Computed values

## hexagonal LaPdPb (P-62m)
r2SCAN results
shear modulus: 35.4 GPa
Young's modulus: 92.7 GPa
Poisson ratio: 0.31
density: 10 g/cm³
hydrostatic bulk modulus: 80.5 GPa
universal anisotropy index: 0.07

## monoclinic TiSnO₃ (P2₁/m)
r2SCAN+rVV10 results
shear modulus: 32.7 GPa
Young's modulus: 80.7 GPa
Poisson ratio: 0.23
density: 5.08 g/cm³
hydrostatic bulk modulus: 46.8 GPa
universal anisotropy index: 1.7
lab value: TiSnO3 (R-3): bulk modulus 23 GPa (synchrotron powder diffraction in a diamond anvil cell to 19 GPa)

## hexagonal Y₆CuSb₂ (P-62m)
r2SCAN+rVV10 results
shear modulus: 37.4 GPa
Young's modulus: 93.9 GPa
Poisson ratio: 0.26
density: 5.71 g/cm³
hydrostatic bulk modulus: 63.8 GPa
universal anisotropy index: 0.34

## tetragonal Sr₅Zn₃ (I4/mcm)
r2SCAN results
shear modulus: 11.4 GPa
Young's modulus: 29.0 GPa
Poisson ratio: 0.28
density: 3.66 g/cm³
hydrostatic bulk modulus: 21.8 GPa
universal anisotropy index: 0.19

## orthorhombic Zr₃Mn₄Si₄ (Immm)
r2SCAN results
shear modulus: 98.5 GPa
Young's modulus: 234 GPa
Poisson ratio: 0.19
density: 5.87 g/cm³
hydrostatic bulk modulus: 124 GPa
universal anisotropy index: 0.17

## monoclinic BiAlSe₂ (C2/c)
r2SCAN+rVV10 results
shear modulus: 21.8 GPa
Young's modulus: 58.9 GPa
Poisson ratio: 0.35
density: 6.58 g/cm³
hydrostatic bulk modulus: 64.1 GPa
universal anisotropy index: 10

## Nb4FeP (P4/mcc)
r2SCAN results
shear modulus: 92.9 GPa
Young's modulus: 240 GPa
Poisson ratio: 0.29
density: 8.02 g/cm³
hydrostatic bulk modulus: 194 GPa
universal anisotropy index: 0.02

## tetragonal RuRh₃ (P4/mmm)
r2SCAN results
shear modulus: 178 GPa
Young's modulus: 446 GPa
Poisson ratio: 0.25
density: 12.5 g/cm³
hydrostatic bulk modulus: 296 GPa
universal anisotropy index: 0.25

## orthorhombic Ba₃Pt₄As₄ (Immm)
r2SCAN results
shear modulus: 36.7 GPa
Young's modulus: 95.8 GPa
Poisson ratio: 0.31
density: 9.42 g/cm³
hydrostatic bulk modulus: 81.5 GPa
universal anisotropy index: 0.30

## V2WRu (P4/mmm)
r2SCAN results
shear modulus: 115 GPa
Young's modulus: 301 GPa
Poisson ratio: 0.31
density: 11.6 g/cm³
hydrostatic bulk modulus: 268 GPa
universal anisotropy index: 0.26

## orthorhombic Cu₂Zn (Cmmm)
r2SCAN results
shear modulus: 48.1 GPa
Young's modulus: 130 GPa
Poisson ratio: 0.35
density: 8.81 g/cm³
hydrostatic bulk modulus: 143 GPa
universal anisotropy index: 2.9
lab value: Cu2Zn (phase not stated): Young's modulus 99.665 GPa (transverse vibrations)

## tetragonal TbCoC (P4₂/mmc)
r2SCAN results
shear modulus: 66.4 GPa
Young's modulus: 172 GPa
Poisson ratio: 0.29
density: 8.28 g/cm³
hydrostatic bulk modulus: 135 GPa
universal anisotropy index: 1.4